Calculated properties

| Crystal | Symmetry | System | experiment | Method | Remark | Calculated band gap [eV] |
|---|---|---|---|---|---|---|
| BaAl2TiO6 | No. 155 | - | - | r2SCAN | - | 1.89 |
| alpha-MoO3 | Pnma | - | optical gap = 3.05 eV | PBEsol | - | 1.69 |
| Co3NiGeSi3 | No. 146 | -1% biaxial strain in the (0001) plane | - | PBEsol | - | 0.00 |
| Ta2Mo2O11 | No. 166 | - | - | PBE+D3(BJ) | - | 2.67 |
| spinel LiTi2O4 | - | -0.75% biaxial strain in the (001) plane | - | AM05 | - | 0.00 |
| alpha-quartz SiO2 | P3221 | +2% uniaxial strain along [0001], other dimensions held | unstrained SiO2 (P3121): band gap = 8.6 eV (XPS valence edge plus core-level electron energy loss onset) | GLLB-SC | - | 9.77 |
| ordered Al0.5Ga0.5F3 | No. 148 | - | - | PBE | - | 5.77 |
| GeSi2O6 | C2 | +1.5% shear strain between [100] and [010] | - | HSE06@PBE | - | 6.49 |
| SnSi2O6 | No. 21 | - | - | LDA | - | 3.03 |
| ordered W0.5Mo0.5Te2 | - | two-dimensional crystal | - | MS2 | - | 1.08 |
| ZrSSe | P3m1 | - | ZrSSe (P-3m1): band gap = 1.46 eV (single crystal, n-type, approximate) | LDA | - | 0.32 |
| ordered AlAs0.5Sb0.5 | No. 156 | - | - | WC | - | 0.52 |
| In3Al2GaSe6 | - | two-dimensional crystal, +1.5% uniaxial strain along a shortest lattice vector | - | HSE06@PBE | - | 2.27 |
| BaSrHfZrO6 | Pmmm | - | - | HSE06@PBE | - | 5.28 |
| Sc2Hf3C4P | No. 160 | - | - | PW91 | - | 0.00 |
| Co3NiSi8 | No. 166 | -1% uniaxial strain along [1-100] | - | PBE | - | 0.00 |
| Al5P4As | I-4 | -3% biaxial strain in the (001) plane | - | GW (G0W0@PBE) | - | 2.01 |
| Mn3Co3S8 | No. 166 | +2.4% biaxial strain in the (0001) plane | - | BLYP | - | 0.00 |
| CsInI2 | No. 164 | - | - | GW (G0W0@PBE) | - | 3.68 |
| Cs2InYBr6 | Fm-3m | - | - | PBE | - | 2.83 |
| PbZnSe2 | No. 160 | - | - | HSE06@PBE | - | 1.01 |
| La2YLuO6 | P3m1 | P3m1 order with 10% unlike pairs | - | HSE06@PBE | doubtful | 5.73 |
| Pb2SnSe3 | No. 164 | - | Pb2SnSe3 (alloy, Fm-3m): band gap = 0.1 eV (film, doped, 2 K, infrared Landau-level magneto-spectroscopy) | HSEsol | - | 0.41 |
| InBNAs | P-6m2 | - | - | PBE0@PBE | - | 1.69 |
| ScB5N6 | No. 156 | - | - | TPSS | - | 0.97 |
| LiLaTi2O6 | I-42m | at 9 GPa | - | PBEsol0 | - | 4.43 |
| wurtzite magnesium telluride | - | +2.4% biaxial strain in the (0001) plane | unstrained MgTe (β, wurtzite, P63mc): band gap = 3.49 eV (direct) | PBE0@PBE | - | 3.66 |
| theta-aluminium oxide | No. 12 | at 5 GPa | Al2O3 (θ, C2/m) at ambient pressure: band gap = 7.4 eV | HSE06@PBE | - | 6.61 |
| InGaAlP3 | No. 156 | +2% biaxial strain in the (0001) plane, other dimensions held | - | PBE | - | 1.00 |
| Ti4C2Ge | R3m | - | - | rev-vdW-DF2 | - | 0.00 |
| LiF2H | No. 166 | +1% biaxial strain in the (0001) plane | - | PBE0@PBE | - | 11.02 |
| InGa3AlN5 | No. 8 | +2% uniaxial strain along [100] | - | PBE | - | 1.12 |